1. LiSiC2 (space group I-4m2, no. 119), gap: G0W0: the Bethe-Salpeter equation (on r2SCAN's bands) BSE binding energy of the lowest singlet exciton 0.600 eV, energy offset ΔE of the lowest optically bright exciton from the lowest singlet state 250 meV, splitting between the lowest singlet and the first non-dark singlet 250 meV, total oscillator strength of the lowest bright exciton 0.10 per nm³, lowest bright exciton oscillator strength for optimally polarised light 0.3 per nm³, exciton singlet–triplet splitting 65.1 meV
2. BaAu2S2 (space group I41/amd, no. 141): r2SCAN+rVV10 ρ 7.52 g/cm³, energy above the lowest-energy combination of other phases -37 meV/atom, cohesive energy (E_coh) 4.27 eV per atom
3. Ge2OsTe2 (space group P21/c, no. 14), temperature: 300: r2SCAN+rVV10 lattice thermal conductivity along the c axis at 300 K (BTE, r2SCAN) 10.84 W m-1 K-1
4. CdSc2S4 (space group Fd-3m, no. 227): an independent-particle absorption spectrum (r2SCAN+rVV10, shifted to HSE06's gap) theoretical absorption onset relative to the band gap 0.23 eV, birefringence at a wavelength of 589 nm 0.000, optical constant n at 589 nm 2.70
5. BaLaGa3O7 (space group Cmm2), (131) surface: r²SCAN γ_surf 1.09 J/m2
6. AuSbTe4 (space group P-3m1, no. 164): r2SCAN+D4 theoretical energy gap 0.00 eV
7. CaPtO2 (space group C2/m, no. 12): DD-RSH-CAM with spin-orbit coupling theoretical energy gap 4.09 eV
8. MgCo2S4 (space group Fd-3m): r²SCAN modulus of rigidity (G) 47 GPa, elastic modulus 122 GPa
9. Pb4SbP3 (space group P-3, no. 147), temperature: 600, bands: hse06, carriers: holes, doping: 19: perturbation theory (r2SCAN) high-frequency dielectric constant used as input to AMSET 16.7
10. Ga2S3 (space group Imm2): TASK theoretical difference between the minimum direct gap and the fundamental gap with the TASK functional 0.14 eV
11. Ti3NbC2N2 (space group P4/mmm, no. 123): r²SCAN volume per atom 10.1 A^3/atom
12. MgCd7Te16 (space group P-1, no. 2): HSE06 theoretical energy gap 1.13 eV
13. TlCuZnI4 (space group I222, no. 23): r²SCAN B0 14 GPa
14. MoTc6N (space group R-3, no. 148): r²SCAN net magnetic moment μ 0.00 μ_B/atom
15. TlHg3Cd3GeAs3S12 (space group R3, no. 146): HSE06 theoretical energy gap 2.82 eV
16. Co3Ge4Si3 (space group Im-3m), (211) surface, no spin: r²SCAN γ_surf 0.99 J/m2
17. Li2Ni3SiO6 (space group C2/m): r²SCAN ρ 5.14 g/cm³, cohesive energy (E_coh) 5.12 eV per atom
18. Cu2GaAlO4 (space group P-3m1, no. 164): HSE06 theoretical energy gap 2.87 eV; vs observed: CuAl0.5Ga0.5O2 (alloy, R-3m): band gap 2.84 eV (optical absorption)
19. TlLaSe2 (space group R-3m, no. 166): HSE06 theoretical energy gap 2.08 eV
20. Sc2TiCN2 (space group I4/mmm, no. 139): Meep, on r2SCAN extinction ratio of the wire-grid polariser at a wavelength of 248 nm 39.4 dB, transmission of the wire grid at 248 nm 43 %
21. CdBe4Te5 (space group I-4m2, no. 119): HSE06 theoretical direct band gap 2.50 eV
22. CsNdCuTe3 (space group Cmcm, no. 63): r2SCAN, from the optical spectrum ωp,intra 1.79 eV
23. HfNb5Mo6 (space group P-3m1): PBEsol net magnetic moment μ 0.00 μ_B/atom
24. MoTc4Si3 (space group C2/m), (010) surface: r²SCAN γ_surf 2.18 J/m2